Simulation summary

* TaW2SiMo2 [I4/mmm]: PET-OMat-S (machine-learned potential) average volume per atom 15.8 Å3/atom
* Al2B2P3As [P3m1]: PBEsol average volume per atom 16.2 Å3/atom
* ordered CoGa0.8Al0.2 [P4/mmm], [110] axis strained uniaxially by -0.75%: PET-OMat-S (machine-learned potential) average volume per atom 11.9 Å3/atom
* ordered Cd0.4Zn0.6Se0.6Te0.4 [Cm]: r2SCAN calculated direct gap Eg,dir 1.145 eV
* Ba4Mg4AsP3O2 [Amm2]: r2SCAN average volume per atom 22.7 Å3/atom
* Cs4RbCuSb2 [R-3m], [1-100] axis strained uniaxially by -1%: HLE17 calculated bandgap 1.20 eV
* CrIr2Ni9 [P4/mmm], same cell size and shape as CrFe2Ni9: r2SCAN single-crystal elastic constant C13 227.8 GPa, single-crystal elastic constant C33 375.2 GPa, single-crystal elastic constant C44 165.8 GPa, largest atomic spin magnetic moment 2.656 μ_B, νH 0.310, longitudinal wave speed cL in a polycrystal 5.949 km s⁻¹
* SrBiFeTiO6 [R3]: HSE06 (remark: not the ground state) shear modulus (VRH average) 59.55 GPa, Young's modulus (Voigt–Reuss–Hill average) 152.5 GPa, single-crystal elastic constant C11 255.5 GPa, single-crystal elastic constant C12 105.2 GPa, single-crystal elastic constant C13 45.37 GPa, single-crystal elastic constant C33 176.0 GPa
* LaY3Ge2Mo2O16 [C2]: PBEsol (remark: doubtful) hole eff. mass (directional harmonic avg.) 3.697 m₀
* RhMnSe4 [C2/m]: LDA average DOS within approximately ±0.2 eV of the Fermi level 0.501 states/eV per atom, spin polarisation of the electronic states near the Fermi level 2.93 %, largest atomic spin magnetic moment 2.811 μ_B
* Hf3TiAu6 [Amm2]: r²SCAN+rVV10 (remark: doubtful: it includes the strain energy of another functional's geometry) ΔHf -0.54 eV per atom
* ordered Ba0.5Sr0.5Ta0.5Nb0.5O3 [F-43m]: SCAN+rVV10 ΔHf -3.22 eV per atom
* Mn2MoN [R-3m]: N12 (remark: not the ground state) average DOS within approximately ±0.2 eV of the Fermi level 0.972 states/eV per atom, avg. Fermi velocity vF 2.937 10⁵ m/s, spin polarisation of the electronic states near the Fermi level -0.95 %, largest atomic spin magnetic moment 1.415 μ_B, relative total energy (P-6m2 phase taken as zero) 62.75 meV/atom
* Pb2SnZnS4 [Pm]: HSE06 ΔHf -0.51 eV per atom
* Al7PAs2Sb4 [R3m]: r²SCANh calculated direct gap Eg,dir 1.216 eV
* ordered Si0.5Ge0.5 [P63mc]: MACE-MPA-0 (machine-learned potential) single-crystal elastic constant C44 39.23 GPa, νH 0.257, estimated Vickers hardness (empirical correlation) 6.630 GPa, longitudinal wave speed cL in a polycrystal 5.908 km s⁻¹, speed of sound (shear waves, polycrystal) 3.381 km s⁻¹, Debye temperature from elastic constants 400.5 K
* TiRh3 [Pm-3m], +5.4% shear strain between [110] and [001]: PBEsol average DOS within approximately ±0.2 eV of the Fermi level 0.941 states/eV per atom, avg. Fermi velocity vF 3.971 10⁵ m/s, strain energy per atom 23.37 meV/atom, σ_shear 10.16 GPa
* AlNb2Mo [P4/mmm]: r2SCAN average DOS within approximately ±0.2 eV of the Fermi level 0.690 states/eV per atom, avg. Fermi velocity vF 3.496 10⁵ m/s, shear modulus (VRH average) 72.81 GPa, Young's modulus (Voigt–Reuss–Hill average) 192.8 GPa, relative total energy (Immm phase taken as zero) -27.20 meV/atom, νH 0.324
* CsTiI3 [P63/mmc], +2% biaxial strain in the (10-10) plane: HSE12 largest atomic spin magnetic moment 1.553 μ_B
* CoPt7 [Fm-3m], +2% (001) biaxial strain: MEAM (force field) average volume per atom 14.9 Å3/atom
* TiPdAl [P63/mmc]: r2SCAN calculated bandgap 0.00 eV
* MnFe2Sn [P4/mmm]: PBEsol lattice constant a 4.047 Å, lattice constant c 6.221 Å, density 9.303 g/cc, average nearest-neighbor distance 2.548 Å
* KYbBr3 [Pm-3m]: GAM (remark: 4f levels left out) calculated direct gap Eg,dir 3.904 eV
* NbMoCo8Al2 [P3m1]: r2SCAN average DOS within approximately ±0.4 eV of the Fermi level 0.947 states/eV per atom, spin polarisation of the electronic states near the Fermi level -40.02 %, largest atomic spin magnetic moment 1.853 μ_B
* Ru5CuAl6 [Cmmm]: PBEsol average volume per atom 13.1 Å3/atom
* Ta2PdS6 [C2/m], +1% (100) biaxial strain: r²SCAN+D3(BJ) average volume per atom 19.7 Å3/atom [lab value: unstrained Ta2PdS6 (C2/m): volume = 19.25 Å³/atom (diffraction)]
* K4Li2AlGaP4 [I222], at 6 GPa: HSE06 (remark: doubtful) electron band mass 0.77 m₀
* AgZnVO4 [I-4]: CHGNet 0.3.0 (machine-learned potential) min. optical phonon freq. at Γ (imag. as negative) 43.62 cm⁻¹
* Cu7Ge [Fm-3m]: PBEsol+SOC (remark: doubtful) average DOS within approximately ±0.2 eV of the Fermi level 0.286 states/eV per atom
* Cr6Ni3Pt [Amm2], at 8 GPa: SG4 average volume per atom 11.0 Å3/atom
* InGa3P4 [P3m1], -2% biaxial strain in the (10-10) plane: HSE06 calculated bandgap 1.54 eV
* Au2Cu3NiGa2 [Amm2]: PBEsol (remark: without LO-TO splitting) top zone-centre optical mode 226 cm⁻¹